Computed values

Task: estimate the PBE result for SmZn$_{4}$ (C2/m, monoclinic).
Answer: elastic shear modulus 25.4 GPa and E-modulus 68 GPa

Q: What does r2SCAN+rVV10 give for chalcopyrite silver thiogallate (I-42d, tetragonal)?
A: The ΔE$_{f}$ is -0.62 eV atom⁻¹.
In experiments on AgGaS2 (I-42d), the formation enthalpy is -302.8 kJ/mol (298 K, EMF).

Q: What does HSE06 give for bismuth cobaltite (BiCoO$_{3}$) (R-3, rhombohedral)?
A: The theoretical bandgap energy is 3.23 eV.
Experiment gives BiCoO3 (tetragonal perovskite, P4mm) a band gap of 1.7 eV (powder, soft X-ray emission and absorption).

Task: estimate the r2SCAN result for Fe3InN (Pm-3m).
Answer: ΔE$_{f}$ 0.01 eV atom⁻¹

Task: estimate the r2SCAN+rVV10 result for AgTmTe₂ (I4₁/amd, No. 141).
Answer: calculated density 7.81 g/cm³ and energy above the convex hull of competing phases 77 meV per atom
Measurements on AgTmTe2 (trigonal, CuScS2 type, P3m1) find a density of 7.93 g/cm³ (X-ray).

Q: What does r2SCAN give for NaAg$_{2}$PO$_{4}$ (I-42m, tetragonal)?
A: The ΔE$_{f}$ is -1.58 eV atom⁻¹.

Q: What does r2SCAN give for Cs$_{2}$KCoI$_{6}$ (Fm-3m, cubic)?
A: The mean atomic volume is 42.8 Å3/atom.

Q: What does r2SCAN linear response, Monte Carlo give for LiCo2FeS4 (C2)?
A: The T_N (linear response) is 564 K.